When CsCl-type YRh is calculated with LDA, the ρ is 8.47 g/cc, the formation energy with respect to competing phases is -66 meV atom⁻¹ and the density of states at the Fermi level is 0.47 per eV per atom.
We ran derived from a search for surface states (r2SCAN) on SrTi2O5 in Pnma, orthorhombic and found that its semi-local surface gap normalised to the bulk value, Eg,surf/Eg,bulk is 93 %.
We ran TASK on Y(TeO3)F in P21/m and found that its calculated TASK lowest direct band gap minus fundamental band gap is 0.09 eV.
We ran HSE06 on MgCd2ZnTe4 in I-4, tetragonal and found that its calculated bandgap energy is 2.05 eV.
When Co4Ga3Ge in R3, rhombohedral is calculated with r²SCAN, the largest local moment is 0.98 μB, the volume magnetization μ0M is 0.38 T, the abs((N_↑ − N_↓)/(N_↑ + N_↓)) at EF is 72 % and the magnetic energy difference ΔE = E_other − EFM (lowest-energy other order) is 14 meV per magnetic atom.
We ran r²SCAN on Th3Ni3Sn4 in I-43d, cubic and found that its volume per atom is 22.5 A^3/atom.
When La15Ni8O32 in Cm, monoclinic is calculated with r²SCAN, the volume per atom is 13.4 A^3/atom.
When Y4N3 in R-3m, rhombohedral (face: (0 1 8), rich: N) is calculated with r²SCAN, the surface energy of the most stable (018) termination in the N-rich limit is 1.19 J m-2 and the work function of the most stable (018) termination in the N-rich limit is 2.55 eV.
When Ca4Bi2O in I4/mmm, tetragonal is calculated with r2SCAN+rVV10, the ρ is 5.41 g/cc, the formation energy with respect to competing phases is -65 meV atom⁻¹ and the cohesive energy is 4.16 eV/atom.
When the neutral V(Zn) defect in ErRh3Zn2 in P-3m1, trigonal (under zinc-rich conditions) is calculated with r²SCAN, the defect formation energy is 2.22 eV.
We ran r2SCAN+rVV10 on Y12Sn4SiS28 in P1, triclinic and found that its ρ is 4.15 g/cc and its cohesive energy is 5.25 eV/atom.
When a (100) slab of Ca5Sn2As6 in Pbam, orthorhombic is calculated with r2SCAN+rVV10, the VBM depth below vacuum is 3.37 eV.
When Ba3SrNb2O9 in P6_3/mmc, hexagonal is calculated with r²SCAN, the self-trapped electron level depth is 1.95 eV, the electron self-trapping energy is 0.79 eV and the E_CBM − E_level for an electron self-trapped on niobium is 1.95 eV.
When Zn2GaO2N in Cmc2_1, orthorhombic is calculated with r2SCAN+rVV10, the ρ is 5.90 g/cc, the formation energy with respect to competing phases is 6 meV atom⁻¹ and the cohesive energy is 4.16 eV/atom.
When LaBiSe in P4/nmm is calculated with r2SCAN+rVV10, the shear elastic modulus is 41 GPa and the elastic modulus (E) is 101 GPa.
We ran HSE06 on CuIn5Te8 in P-42m, tetragonal and found that its calculated smallest direct gap is 1.08 eV and its calculated band gap with SOC is 0.85 eV. Measurements on CuIn5Te8 (alloy, I-42m) find a band gap of 0.94 eV (UV-vis absorption).
When Bi2NiO6 in P4_2/mnm, tetragonal is calculated with r²SCAN, the formation energy from the elements is -0.98 eV/atom.
When Sc3Co2Ga9 in Immm, orthorhombic is calculated with r²SCAN, the bulk modulus B0 is 105 GPa.
We ran HSE06+D3 on chalcopyrite-type LiPN2 and found that its net magnetization is 0.00 μ_B/atom.
We ran r²SCAN on Zr2Ni3 in Cmcm and found that its largest local moment is 0.38 μB, its volume magnetization μ0M is 0.00 T, its abs((N_↑ − N_↓)/(N_↑ + N_↓)) at EF is 0.00 % and its magnetic energy difference ΔE = E_other − EFM (lowest-energy other order) is -4 meV per magnetic atom.
When Ca4N2HBr in R-3m, rhombohedral is calculated with HSE06, the calculated bandgap energy is 3.25 eV.
We ran r²SCAN on cobalt triantimonide in Im-3, cubic and found that its energy cost of the most favourable interchange of two atoms of different species is 5.25 eV.
When the (100) surface of CuGa2AsTe2 in I-4m2 (against: water) is calculated with band alignment (HSE06, as a correction to r2SCAN+rVV10), the CBM energy above the H⁺/H₂ level at pH 7 (HSE06) is 0.28 eV, the E(O₂/H₂O) − EV (HSE06, pH 7) is -0.40 eV and the limiting driving force for water splitting at pH 7 (HSE06) is -0.40 eV.
When inverse trirutile Cr2WO6 in P4_2/mnm, tetragonal is calculated with the spin-polarised Bethe-Salpeter equation (on G0W0's levels from HSE06), the lowest d–d excitation energy from the Bethe–Salpeter equation is 1.70 eV.
When a (100) slab of pyrite-type CdSe2 is calculated with r²SCAN (remark: on (100), next to Se), the activation barrier Ea for dissociative adsorption of H2(g) calculated with the r2SCAN functional is 1.105 eV, the r2SCAN dissociative adsorption energy of H2 (adjacent fragments) is 0.93 eV and the H2 dissociation TS energy (r2SCAN) is 1.11 eV.
When LiPr2Ir2 in Immm, orthorhombic is calculated with r²SCAN (remark: 4f levels left out), the calculated bandgap energy is 0.00 eV.
We ran r²SCAN on the neutral V(N) defect in Zr4AlN2 in Cmcm, orthorhombic and found that its change in total supercell magnetisation on introducing a vacancy is 0.00 μB.
When a (102) slab of ordered Ga0.25Al0.75Sb in I-42m, tetragonal is calculated with RPBE, the E_ads(H) from RPBE is 0.59 eV.
We ran r²SCAN on BaPd2PbAs in P4/nmm and found that its formation energy from the elements is -0.73 eV/atom.
We ran r²SCAN on discandium carbide in P-3m1, trigonal and found that its volume per atom is 18.0 A^3/atom.
We ran r²SCAN on Gd3BiO4Br4 in Amm2, orthorhombic (remark: the magnetic order is undecided) and found that its net magnetization is 0.00 μ_B/atom.
When a (103) slab of ZrTaRu2 in P4/mmm, tetragonal is calculated with r²SCAN, the E_surf is 2.21 J m-2.